Simulation summary

C38-type manganese aluminum germanide, -2% uniaxial strain along [001] / DFT-PBEsol / a-axis lattice constant 3.869 Å / c-axis lattice parameter 5.712 Å / ρ_calc 6.003 g/cc / average distance from each atom to its closest neighbor 2.485 Å / shortest Al–neighbor distance in the first coordination shell 2.486 Å / maximum distance from Al to its first-shell neighbors 2.738 Å [measured: unstrained MnAlGe (Cu2Sb type, P4/nmm): a = 3.914, c = 5.933 Å; unstrained MnAlGe (tetragonal, P4/nmm): density 5.65 g/cm³]
Au (Fm-3m) / DFT (r2SCAN) / atomic volume 17.8 Å3/atom [measured: volume 16.96 Å³/atom (diffraction)]
Ba2Zr2N3F3 (P4mm) / DFT-PBEsol (remark: doubtful: the k-mesh, or the interpolation on it, may be too coarse) / DOS within ~0.2 eV of EF 0.142 states/eV per atom
tetragonal HfTi₂N₃ (I4/mmm) / DFT-PBEsol / heat of formation -1.94 eV per atom
tetragonal BaNi₂P₂ (I4/mmm), +1% biaxial strain in the (001) plane / DFT (LDA) / DOS within ~0.2 eV of EF 0.731 states/eV per atom
rhombohedral TiTaSi₂ (R3̄m) / DFT-PBEsol / heat of formation -0.31 eV per atom
tetragonal TiZn₂ (I4/mmm) / DFT-PBEsol / heat of formation -0.20 eV per atom
orthorhombic WMo₂VS₈ (Imm2), +0.75% shear strain between [001] and [010] / r2SCAN+D3(BJ) / DOS within ~0.4 eV of EF 0.216 states/eV per atom / strain energy per atom 0.047 meV/atom / shear component of the stress tensor 0.114 GPa